Computed values

1. MoS2Se2W in P-6m2: DFT (PBE) CBM effective mass 0.63 m₀
2. IrPd2Rh in C2/m, -3% [001] uniaxial strain, lateral dimensions fixed: DFT (PBEsol) average nearest-neighbor distance 2.650 Å, d_min(Pd–first shell) 2.648 Å, longest center-to-vertex distance in the Pd coordination polyhedron 2.715 Å
3. InGaS2, sheet, +1% biaxial strain in its plane: DFT (r2SCAN) (remark: doubtful) electron affinity χ 4.54 eV
4. GeSi4C4Sn in P3m1: r2SCAN+rVV10 volume per atom 13.2 Å³ per atom
5. S3Sb4Se3 in Pmn2_1, biaxial ε∥ = -0.8%, (010) plane: PBE+D3(BJ) CBM effective mass 0.43 m₀
6. SnAl7 in P4/mmm: DFT (r2SCAN) frequency of the lowest Γ-point optical mode (negative values denote imaginary frequencies) 94.01 cm-1
7. InLi2O4Rh in P-3m1: DFT (PBE) volume per atom 13.1 Å³ per atom
8. BiInPt2Y in P4/nmm: PET-MAD-S 1.6 (machine-learned potential) (remark: doubtful: it relaxed to a cell whose proportions differ from the given one's by over 8%) frequency of the lowest Γ-point optical mode (negative values denote imaginary frequencies) -36.14 cm-1
9. rhombohedral AlLaO3 in R-3c: hybrid DFT (HSE06) calculated Eg 5.54 eV [measured: band gap 5.6 eV (single crystal, optical measurement)]
10. Te2W, isolated sheet, +0.8% in-plane uniaxial strain perpendicular to the shortest lattice vector: HSE06@PBE (remark: doubtful: the step to a band edge, which was taken from another method's bands, may not hold here) electron affinity χ 3.10 eV
11. wurtzite CdTe in P6_3mc, -1.5% [0001] uniaxial strain, lateral dimensions fixed: DFT (PBE) energy difference ΔE with respect to the unstrained lattice 1.935 meV per atom, tension-positive uniaxial stress -0.961 GPa
12. S3Sb4Te3 in C2/m: MACE-MPA-0+D3(BJ) (machine-learned potential) volume per atom 28.6 Å³ per atom
13. Nb2S7Sr3 in C2/m: DFT (PBEsol) volume per atom 23.0 Å³ per atom
14. VOSe in Cmmm: DFT (PBEsol) net magnetization 0.33 Bohr magnetons per atom
15. HgPb2STe2 in P3m1: r2SCAN0 calculated Eg 1.95 eV
16. Ba2Hf2O5S in Pmmm, pressurized to 6 GPa: DFT (PBE) cell length a 4.124 Å, cell length b 4.684 Å, cell length c 8.289 Å, crystal density 7.712 g/cc, average nearest-neighbor distance 2.261 Å, d_min(O–first shell) 2.041 Å